Calculated properties

Compound & Space group & Case & Method & Remark & Average volume per atom [Å³/atom] & measured \\
\hline
orthorhombic VSe & Pnma & - & LDA & - & 15 & VSe (P63/mmc): volume = 16.59 Å³/atom (diffraction) \\
SrCaMgS3 & C2/c & - & CAM-B3LYP & - & 23 & - \\
trigonal Al$_3$BN$_2$P$_2$ & P3m1 & - & r2SCAN+D3(BJ) & - & 13 & - \\
tetragonal Zn$_4$As$_2$IBr & I$\bar{4}$ & -0.8% equibiaxial strain in (100) & LDA & - & 25 & - \\
Ru2CuAl3 & Cmmm & at 2.5 GPa & SOGGA & - & 13 & - \\
c-BN & - & - & LDA & - & 6 & volume = 5.91 Å³/atom (diffraction) \\
Hf3TaC4 & Cmmm & - & r²SCAN & - & 12 & - \\
monoclinic HgSb$_2$Te$_2$Cl$_2$ & C2/m & - & PET-OMat-S (machine-learned potential) & - & 34 & - \\
orthorhombic SrAl$_2$O$_4$ & Pnma & - & HSE06 & - & 10 & SrAl2O4 (P21): volume = 13.71 Å³/atom (diffraction) \\
rhombohedral CdZn$_2$In$_2$O$_6$ & R3m & -1.5% equibiaxial strain in (11$\bar{2}$0) & r²SCAN & - & 13 & - \\
trigonal HgMg$_2$SSe$_2$ & P3m1 & - & HSE06 & - & 26 & - \\
orthorhombic GeSi$_9$ & Imm2 & - & PET-OMAD-S (machine-learned potential) & - & 20 & - \\
Heusler MgNi2In & Fm-3m & - & PBEsol & - & 14 & - \\
hexagonal SnTe$_2$ & P6$_3$/mmc & - & LDA & - & 30 & - \\
triclinic Si$_2$Sb$_2$Te$_3$Se$_3$ & P1 & - & optB86b-vdW & - & 29 & - \\
tetragonal Ge$_3$Si$_2$C & I$\bar{4}$m2 & under 2.5 GPa pressure & PBEsol & - & 17 & - \\
orthorhombic SnSiO$_4$ & Cmmm & +2% [001] uniaxial strain & SCAN & - & 10 & - \\
D019 MoIr$_3$ & - & +1.2% equibiaxial strain in (11$\bar{2}$0) & PBEsol & - & 14 & unstrained MoIr3 (P63/mmc): volume = 14.29 Å³/atom (diffraction) \\
tetragonal Zr$_5$Ru$_3$ & P4/mmm & -2.25% [110] uniaxial strain & PBEsol & - & 18 & - \\
monoclinic GeSi$_7$ & Cm & -2.4% equibiaxial strain in (001) & r²SCAN & - & 20 & - \\
cubic Ba$_3$GaO & Pm$\bar{3}$m & - & r²SCAN & - & 32 & - \\
tetragonal TiPtPdZn & I$\bar{4}$m2 & - & PET-OMat-S (machine-learned potential) & - & 15 & - \\
hexagonal WTi$_4$C$_5$ & P$\bar{6}$m2 & - & MACE-MPA-0 (machine-learned potential) & - & 11 & - \\
cubic NiF$_3$ & Pm$\bar{3}$m & - & optB88-vdW & - & 13 & - \\
tetragonal YSi$_2$NbO$_8$ & I$\bar{4}$m2 & - & PBEsol & - & 11 & - \\
tetragonal GeO$_2$ & I4/m & - & r²SCAN & - & 11 & GeO2 (P42/mnm): volume = 9.26 Å³/atom (diffraction) \\
Ag4Zn2Si2Se3S5 & P1 & +4.5% uniaxial strain along [100] & PET-OMAD-S (machine-learned potential) & - & 22 & - \\
ZrHgTe2 & R-3m & - & AM05 & doubtful: it relaxed to a cell whose proportions differ from the given one's by over 8% & 28 & - \\
ZrRuCoSi2 & I-4m2 & - & r²SCAN & - & 14 & - \\
cubic CaLaCuGa & F$\bar{4}$3m & - & mBEEF & - & 25 & - \\
Ti3NbMoGe3 & P4mm & - & SevenNet-l3i5 (machine-learned potential) & doubtful: it relaxed to a cell whose proportions differ from the given one's by over 8% & 16 & - \\
trigonal AgLi$_2$LaP$_2$ & P$\bar{3}$m1 & -3% [0001] uniaxial strain & HSE06 & - & 18 & - \\